Task: estimate the HSE06 result for Ta₆PdSn (#143).
Answer: calculated bandgap 0.00 eV

Q: What does rVV10 give for C₆H₁₂N₃OP (#160) (at a pressure of 8 GPa)?
A: The calculated bandgap is 3.92 eV.

Q: What does HSE12s give for NaAlSnPbO₆ (#146)?
A: The calculated bandgap is 2.62 eV.

Q: What does HSE06@PBE give for SnSi₃O₈ (#5) (+4.5% isotropic strain within the (001) plane) (remark: doubtful: the cells may differ in a second way, such as a distortion that only some of them made, so their differences needn't come from the stated change)?
A: The calculated bandgap is 5.49 eV.

Q: What does TM give for MnGa₄ (#229)?
A: The calculated bandgap is 0.00 eV.
Experiment gives it a band gap of 0 eV (a metal, no gap).

Task: estimate the r²SCAN result for B₇N₄P₃ (#119) (+1% axial strain in the [100] direction).
Answer: calculated bandgap 1.01 eV

Q: What does HSE06 give for Zr₃Ir₂Cu (#65)?
A: The calculated bandgap is 0.00 eV.

Task: estimate the PBEsol+D3(BJ) result for α-bismuth (-1.5% axial strain in the [112̄0] direction).
Answer: calculated bandgap 0.00 eV
In the lab, unstrained Bi (R-3m) shows a smallest direct gap of 0.01 eV (semimetal, gap at L point, approximate).

Task: estimate the HSE06 result for Al₃B₂P₃As₂ (#160).
Answer: calculated bandgap 1.24 eV

Task: estimate the HSE06 result for Ta₅WRu₄ (#123).
Answer: calculated bandgap 0.00 eV

Task: estimate the HSE06 result for Cd3Be2Se4Te (R3m).
Answer: calculated bandgap 0.93 eV

Task: estimate the TASK result for SnGe₂Se₃ (#11).
Answer: calculated bandgap 0.58 eV

Q: What does AM05 give for Ti2GaAl3 (R-3m)?
A: The calculated bandgap is 0.00 eV.

Q: What does GGA-PBEsol give for Rh6PdCu (C2/m) (C2/m order with 50% unlike pairs)?
A: The calculated bandgap is 0.00 eV.

Task: estimate the HISS result for HfAl₈ (#139).
Answer: calculated bandgap 0.00 eV

Q: What does GGA-PBEsol give for Nb2MoAl12 (Cm) (+1% uniaxial strain along [010])?
A: The calculated bandgap is 0.00 eV.

Q: What does HSE06 give for HfMoNb (#156)?
A: The calculated bandgap is 0.00 eV.

Q: What does HSE06 give for Fe₆C₃N₂ (#166) (at a pressure of 2 GPa)?
A: The calculated bandgap is 0.00 eV.

Task: estimate the HSE06 result for CoCuAuNi₂ (#99) ((001)-plane biaxial strain: +1.6%, cell clamped out of plane) (remark: doubtful: the cell isn't fully relaxed).
Answer: calculated bandgap 0.00 eV

Q: What does PBEsol+DMFT give for MnCo₂Fe₉ (#123)?
A: The calculated bandgap is 0.00 eV.

Task: estimate the v2-sregTM result for MgPb3Se2Te2 (Cmmm).
Answer: calculated bandgap 0.49 eV

Task: estimate the HISS result for C₁₂H₁₆Cl₄N₂O₆Pt (#2) (at a pressure of 4 GPa).
Answer: calculated bandgap 2.96 eV

Task: estimate the HSE06 result for Ca₂LiGa₃Al₄ (#115) (cell parameters taken from Ca₂CuGa₃Al₄).
Answer: calculated bandgap 0.00 eV

Task: estimate the HSE06 result for yttrium orthovanadate (#141) (+1% isotropic strain within the (100) plane).
Answer: calculated bandgap 4.52 eV
In the lab, unstrained YVO4 (I41/amd) shows a band gap of 3.78 eV (optical absorption).

Q: What does HSE06 give for Sr₄CuO₅ (#87)?
A: The calculated bandgap is 2.40 eV.

Q: What does HSE06 give for beta-chromium phosphate (non-spin-polarized)?
A: The calculated bandgap is 0.00 eV.

Task: estimate the SCAN result for TiNiGe half-Heusler (+1.6% axial strain in the [111] direction).
Answer: calculated bandgap 0.68 eV

Q: What does evGW@r2SCAN give for C4H8N2O2S (P-1)?
A: The calculated bandgap is 5.82 eV.

Task: estimate the LDA result for Ti₂SnSe₆ (#162) (at a pressure of 1 GPa).
Answer: calculated bandgap 0.00 eV

Q: What does LDA give for C₇H₁₁NO₄ (#4) (at a pressure of 1 GPa)?
A: The calculated bandgap is 4.41 eV.

Task: estimate the HSE12 result for FeNi₇B₄ (#35) (strained +1.5% in shear between [001] and [010]).
Answer: calculated bandgap 0.00 eV

Q: What does HSE06 give for Cr2P2O7 (C2/m)?
A: The calculated bandgap is 3.85 eV.